DFT results

[r2SCAN] ZrRaO3 (No. 221) (remark: without LO-TO splitting): maximum zone-center phonon frequency (no LO-TO splitting) = 452 1/cm
[HSE06] NaKSi2 (No. 142): calculated energy gap = 1.47 eV
[r2SCAN] Al20Si4P15 (No. 51): heat of formation = -0.54 eV atom⁻¹
[HSE06] sodium hexafluorochromate(III) (No. 148): atomic volume = 13.5 A^3/atom; vs experimental value: Na3CrF6 (P21/c): volume = 12.39 Å³/atom (diffraction)
[HSE06] Ti2Ga2La8O19 (No. 6): heat of formation = -3.27 eV atom⁻¹
[PBEsol] TcCr3B8 (No. 6): atomic volume = 7.9 A^3/atom
[Boltzmann transport with scattering in proportion to the density of states (r²SCAN's bands fitted to HSE06's, without spin-orbit coupling)] Bi4Au3La3 (No. 220), temperature: 900, bands: hse06, doping: 20: Seebeck coefficient at 900 K and an electron concentration of 10²⁰ cm⁻³ with a scattering rate proportional to the density of states = -146 μV/K, S (p = 10²⁰ cm⁻³, T = 900 K, τ⁻¹ ∝ DOS) = 332 μV/K
[r2SCAN] antifluorite diiridium phosphide: shear modulus μ = 104 GPa, elastic modulus (E) = 280 GPa